Computed values

Formula & Symmetry & Case & Theory & Remark & Result & experiment \\
\hline
Ti2TaCu3 & #10 & - & DFT (LDA) & - & density of states within about 0.2 eV of the Fermi level 1.039 states/eV per atom & - \\
Sc3Zr2TiCo6 & #65 & - & DFT-r2SCAN & doubtful & density 6.401 g/cm³; mean distance to the nearest neighbour 2.670 Å; lattice constant a 4.435 Å; lattice constant b 13.31 Å; lattice constant c 6.320 Å; mean distance from Ti to its 8 nearest neighbours 2.657 Å & - \\
Mn2Co3Al & Cmmm & - & PET-OMat-S (machine-learned potential) & - & volume 11.5 Å³ per atom & - \\
Mg3ZnTe4 & #215 & (111)-plane biaxial strain: +4.5% & AM05 & - & lowest optical phonon at the zone centre (negative if imaginary) 58.23 cm⁻¹; mean electronic relative permittivity 6.293; long-wavelength refractive index (mean over directions) 2.509 & - \\
magnesium silicide & #225 & +3% biaxial (110) strain at constant perpendicular cell length & r²SCAN0 & - & theoretical smallest direct gap 2.985 eV & unstrained Mg2Si (Fm-3m): smallest direct gap 2.17 eV \\
zinc-blende cuprous bromide & - & - & HSEsol & without LO-TO splitting & highest zone-center phonon frequency 144 cm⁻¹ & highest zone-centre phonon 135 cm⁻¹ (77 K, inelastic neutron scattering) \\
LaEu3Fe4C4 & #107 & - & DFT-PBEsol & - & transverse speed of sound in a polycrystal 2.220 km/s; elastic Debye temperature 291.4 K & - \\
YCo4Ga & #216 & -1% uniaxial deformation along [001] & DFT-r2SCAN & - & density of states within about 0.2 eV of the Fermi level 1.035 states/eV per atom; spin polarisation near the Fermi level -47.15 %; largest spin moment on one atom 1.826 μB; energy relative to the unstrained cell -0.860 meV/atom; uniaxial stress, positive in tension 1.310 GPa & unstrained YCo4Ga (alloy, P6/mmm): ordered moment 0.7 μB (for Co, 2 K, powder neutron diffraction) \\